Calculated properties

When Zr₃O (zirconium oxide) in P6₃cm (spin polarization neglected) is calculated with r²SCAN, the volume is 17.9 Å³ per atom. Experimentally, Zr3O (R-3c) has a volume of 17.83 Å³/atom (diffraction). When HfPt₅Be intermetallic in P4/mmm is calculated with r²SCAN, the density is 18.36 g/cm³, the cohesive energy is 6.39 eV/atom and the states at Fermi level is 0.517 per eV per atom. When the (100) surface of Hf₁₁N₁₅ (hafnium nitride) in C2/m is calculated with r²SCAN, the surface energy is 1.38 J/m². We ran r2SCAN+U on SrNiP₂O₇ in P2₁/c (remark: the magnetic order is undecided) and found that its largest atomic moment is 1.71 μB, its magnetisation is 0.00 T and its lead of parallel spins over the best other order is -1 meV per magnetic atom. We ran HSE on calcium metatantalate in Pbcn and found that its magnetic moment is 0.00 μB per atom. We ran HSE on Ra2MgH2S2 in Pnma and found that its magnetic moment is 0.00 μB per atom. When Ta₄Rh₉Pt₇ intermetallic in Pmm2 is calculated with r²SCAN, the shear modulus is 134 GPa and the Young's modulus is 347 GPa. When Dy₃CdO₂(BH₄)₂Br₃F₂ in P3 is calculated with HSE (remark: 4f levels left out), the calculated band gap is 3.43 eV. We ran the study of a defect (r2SCAN+rVV10, against HSE06's band edges) on the H interstitial in Li₂ZnSnTe₄ (lithium zinc tin telluride) in I4̄ and found that its defect's formation energy in mid-gap, under the growth that favours it is 1.74 eV. When BeAl₂SnN₄ (beryllium aluminum tin nitride) in Pmc2₁ is calculated with HSEsol, the volume is 10.5 Å³ per atom. When Pb₂CdS₃ (lead cadmium sulfide) in P3̄m1 is calculated with r²SCAN, the electronic permittivity by r2SCAN is 11.58. We ran r2SCAN+rVV10 on Cs₂InRhTe₂Se₂ in R3̄m and found that its volume is 30.4 Å³ per atom.